Calculated properties

Pt5Ni7 (space group C2/m), palladium replacing nickel (PdNi) (site 2 of 3), 1 in 21
functional: SevenNet-0 (machine-learned potential)
substitution energy E_sub: -0.04 eV

orthorhombic perovskite BiInO3 (space group Pna21), (010) face, 8.4 Å film
functional: HSE06 hybrid DFT
computed lowest direct band-gap energy E_dir: 3.891 eV

Zn6Te5S (space group P31m)
functional: DFT (PBEsol)
average volume per atom: 26.3 A^3/atom

Ta2NbW3Mo6 (space group Immm)
functional: DFT (PBEsol)
frequency of the lowest Γ-point optical mode (negative values denote imaginary frequencies): 121.2 cm-1

CoPt3 (space group Pmmm), (110) face, 6.6 Å film
functional: DFT-LDA
magnetization M: 0.76 μB per atom

BaSrRhO3 (space group C2/m)
functional: DFT (PBEsol)
bulk modulus K: 112 GPa

CuSiO3 (space group Pmma), platinum replacing copper (PtCu), 1 in 6
functional: r2SCAN+rVV10
remark: not the ground state
computed maximum bandgap in the neighbourhood of the Fermi energy: 1.507 eV
observed: undoped CuSiO3 (dehydrated dioptase, R-3): band gap = 3.52 eV (powder, 300 K, UV-VIS reflectance)

Ca2LaAgF8 (space group I4/mmm), yttrium replacing calcium (YCa), 1 in 4
functional: r2SCAN meta-GGA
cell parameter a: 5.575 angstrom
c-axis length: 11.56 angstrom
mean dopant-site bond length (CN = 8): 2.293 angstrom
change in cell volume per atom: 2.373 %

V3CrSe8 (space group R-3m), isolated sheet, 1 layer
functional: rVV10
energy of cleavage: 0.45 J/m²

SnSi5C6 (space group Pmm2)
functional: DFT (PBEsol)
computed maximum bandgap in the neighbourhood of the Fermi energy: 0.760 eV
computed energy separation between the highest filled and lowest empty states: 0.760 eV

RbKNaCuF6 (space group F-43m)
functional: DFT (PBEsol)
average volume per atom: 14.4 A^3/atom

GaP (space group P42/mnm), (001) surface, 7.7 Å film
functional: DFT-LDA
remark: doubtful: it includes the strain energy of another functional's geometry
E_surf: 0.87 J/m²
observed: GaP (zinc-blende, F-43m): surface energy = 1.9 J/m² ((110) face)

TaCo4Ag (space group F-43m), copper replacing silver (CuAg), 1 in 4
functional: DFT-LDA
remark: doubtful
total magnetic moment per cell: 5.274 μB

ScInSe2 (space group R3m), phosphorus replacing selenium (PSe) (site 2 of 2), 1 in 14
functional: r2SCAN meta-GGA
cell parameter a: 3.895 angstrom
c-axis length: 23.32 angstrom
mean dopant-site bond length (CN = 3): 2.675 angstrom
change in cell volume per atom: -0.112 %

Ti3Ir2Pt (space group P4/mmm), (101) surface, 11.1 Å film
functional: HSE06 hybrid DFT
E_vac − EF: 4.06 eV

Sr2IrPtSn4 (space group Amm2)
functional: r2SCAN meta-GGA
density of electronic states g(E) within roughly 0.4 eV on either side of the Fermi level: 0.374 states/eV per atom
Hill shear modulus: 30.68 GPa
Young's modulus (Voigt–Reuss–Hill average): 79.37 GPa
νH: 0.294
polycrystalline longitudinal sound velocity: 3.478 km/s
transverse acoustic velocity vT in polycrystalline form: 1.879 km/s

Sc3HfC2Sb2 (space group P3m1), titanium replacing scandium (TiSc) (site 2 of 3), 1 in 12
functional: MS-B86bl
remark: doubtful: it includes the strain energy of another functional's geometry
substitution energy E_sub: 0.22 eV

MgAgCuIn (space group F-43m)
functional: HSE06 hybrid DFT
density of electronic states g(E) within roughly 0.2 eV on either side of the Fermi level: 0.172 states/eV per atom
average Fermi velocity: 16.21 10⁵ m/s

C54 TiGe2 (space group Fddd)
functional: AM05
density of electronic states g(E) within roughly 0.4 eV on either side of the Fermi level: 0.384 states/eV per atom

La3BiO (space group R-3m), sulfur replacing oxygen (SO), 1 in 9
functional: HSE06 hybrid DFT
density of electronic states g(E) within roughly 0.4 eV on either side of the Fermi level: 0.868 states/eV per atom

SrCa3Cu2Sb2 (space group P-4m2)
functional: r2SCAN meta-GGA
remark: doubtful: the gap is so narrow that the bands may be inverted
hole conductivity effective mass (directional harmonic mean): 0.051 m_0

Sr2SH2 (space group P-3m1)
functional: r2SCAN meta-GGA
Hill shear modulus: 29.45 GPa
Young's modulus (Voigt–Reuss–Hill average): 72.06 GPa
elastic stiffness constant C11: 78.80 GPa
elastic stiffness constant C12: 21.91 GPa
elastic stiffness constant C13: 27.14 GPa
elastic stiffness constant C33: 81.35 GPa

Ta2BSe2, sulfur replacing selenium (SSe) in a sheet, 1 in 14
functional: TASK
remark: doubtful
E_vac − EF: 5.09 eV

CoNiCu3 (space group I4mm), (110) face, 5.3 Å film
functional: r2SCAN+rVV10
magnetization M: 0.52 μB per atom

FePt3Cu2 (space group Cmmm), (010) face, 17.5 Å film
functional: r2SCAN meta-GGA
E_vac − EF: 5.03 eV

A15 V3Al, rhenium replacing aluminum (Re_Al), 25% Re
functional: r2SCAN meta-GGA
density of electronic states g(E) within roughly 0.4 eV on either side of the Fermi level: 1.107 states/eV per atom

CsK3Ta3BiO12 (space group R-3m)
functional: r2SCAN meta-GGA
remark: doubtful
hole conductivity effective mass (directional harmonic mean): 1.483 m_0

CdHg2Zn2Se5 (space group I-4m2), (100) face, 4.2 Å film
functional: DFT-LDA
EA: 3.99 eV

Ca2LaAlN (space group P4/mmm), neutral lanthanum on the calcium site (LaCa), 30-atom cell
functional: DFT (PBEsol)
density of electronic states g(E) within roughly 0.4 eV on either side of the Fermi level: 0.706 states/eV per atom

BaMgCu2 (space group R-3m), silver replacing magnesium (AgMg), 1 in 8
functional: optB88-vdW
remark: doubtful: it includes the strain energy of another functional's geometry
substitution energy E_sub: 0.07 eV

CsLaSTe (space group R3m)
functional: HISS
computed lowest direct band-gap energy E_dir: 3.081 eV

BaSn2O3 (space group Imma), (100) face, 9.2 Å film
functional: DFT (PBEsol)
EA: 3.41 eV